First-principles data

InGa3O6 (space group Cm) (+1.5% uniaxial strain along [010]) was studied in GFN1-xTB (tight binding), where its ΔE vs. the undeformed cell equals 1.531 meV per atom and its σ (uniaxial, tension positive) equals 2.721 GPa.
In₃Al₅N₈ (space group Pm, No. 6) was studied in HSE06, where its calculated E_g (direct) equals 2.828 eV.
Within PBEsol, a 2D slab of WMoSe₂Te₂ is found to have an E_vac − E_VBM of 5.0 eV.
MoCo9 (space group P-6m2) (+0.8% biaxial strain in the (0001) plane) was studied in PBEsol, where its near-Fermi-level density of states (DOS, window half-width ≈ 0.2 eV) equals 0.943 states/eV per atom, its spin polarization near the Fermi level equals -41.33 %, its largest local magnetic moment (spin contribution) equals 1.681 μ_B, its ΔE vs. the undeformed cell equals 1.873 meV per atom and its mean in-plane stress σ_∥ (positive = tensile) equals 3.587 GPa.
Within TPSS, Ta₃VO₁₀ (space group Pm, No. 6) (remark: doubtful: it includes the strain energy of another functional's geometry) is found to have an enthalpy of formation of -2.6 eV atom⁻¹.
Within PW91, Pb2HfTiO6 (space group P4mm) (at 10 GPa) is found to have a mean atomic volume of 13 Å³ per atom.
GaSn (space group Imm2, No. 44) ((001) plane strained biaxially by +1%) was studied in PBE, where its near-Fermi-level density of states (DOS, window half-width ≈ 0.2 eV) equals 0.498 states/eV per atom, its ΔE vs. the undeformed cell equals 0.994 meV per atom and its mean in-plane stress σ_∥ (positive = tensile) equals 0.637 GPa.
MoIr (space group R3̄m, No. 166) was studied in PBEsol, where its mean atomic volume equals 15 Å³ per atom. As measured, MoIr (Pmma) has a volume of 14.64 Å³/atom (diffraction).
NdNiPdAl₃ (space group P6₃/mmc, No. 194) ((0001) plane strained biaxially by -0.5%) was studied in PBEsol (remark: doubtful), where its near-Fermi-level density of states (DOS, window half-width ≈ 0.4 eV) equals 1.411 states/eV per atom, its spin polarization near the Fermi level equals 59.16 % and its ΔE vs. the undeformed cell equals -0.184 meV per atom.
Ni₃Fe (space group Pmmn, No. 59) was studied in LDA (remark: doubtful: it includes the strain energy of another functional's geometry), where its enthalpy of formation equals 0.0 eV atom⁻¹.
Within LDA, a 2D slab of PbTaVS₆ is found to have an E_vac − E_VBM of 6.3 eV.
A 2D slab of C (isotropic in-plane strain of -1.5%) was studied in rSCAN (remark: doubtful), where its workfunction equals 4.2 eV.
Within optB88-vdW, NbSn₂Te₆ (space group C2/m, No. 12) (in the NbPt₂Te₆ lattice) is found to have a calculated VBM–CBM gap of 0.0 eV.
YAlGa₂N₄ (space group I4̄, No. 82) (uniaxially strained by +1.6% along [001], zero transverse strain) was studied in PBEsol, where its hole conductivity effective mass (directional harmonic mean) equals 1.802 m_e, its ΔE vs. the undeformed cell equals 1.774 meV per atom and its σ (uniaxial, tension positive) equals 2.993 GPa.
Within PBE, rocksalt LiF is found to have an enthalpy of formation of -3.0 eV atom⁻¹. Experimentally, it has a formation enthalpy of -147.45 kcal/mol (single crystal, 298.15 K).
BAl₂As₂Sb (space group Imm2, No. 44) was studied in vdW-DF-cx, where its calculated E_g (direct) equals 1.400 eV.
Pt2GeSi (space group Pmn21) (+1.5% uniaxial strain along [010]) was studied in revTPSS, where its near-Fermi-level density of states (DOS, window half-width ≈ 0.2 eV) equals 0.233 states/eV per atom.
Ti₂NbVSi₄ (space group Pmmm, No. 47) ((001) plane strained biaxially by -1.5%) was studied in PBE+SOC, where its near-Fermi-level density of states (DOS, window half-width ≈ 0.2 eV) equals 0.602 states/eV per atom.
Within MACE-MPA-0 (machine-learned potential), Ti₄VCN₄ (space group R3m, No. 160) (uniaxially strained by +0.5% along [0001]) is found to have a ΔE vs. the undeformed cell of 0.255 meV per atom and a σ (uniaxial, tension positive) of 1.730 GPa.
Within PBE+D3(BJ), NaH₄BO₄ (space group P2₁/c, No. 14) is found to have a min. Na–1NN distance of 2.292 Å and a maximum first-shell Na–neighbour separation r_max of 2.495 Å.
Cd₂WMoO₈ (space group P2, No. 3) (uniaxially strained by +2.4% along [001]) was studied in PBE, where its mean atomic volume equals 13 Å³ per atom.
A sheet of Ge2N2Te was studied in MACE-MPA-0 (machine-learned potential), where its enthalpy of formation equals 0.1 eV atom⁻¹.
Within PBEsol, CoZnO₃ (space group R3̄, No. 148) (uniaxially strained by -0.5% along [0001]) is found to have an avg. transverse strain ε_T of 0.138 %.
Within HSE06, Janus SnSSe is found to have a calculated VBM–CBM gap of 1.7 eV. As measured, SnSSe (alloy, P-3m1) has a band gap of 1.59 eV (nanostructure, diffuse reflectance).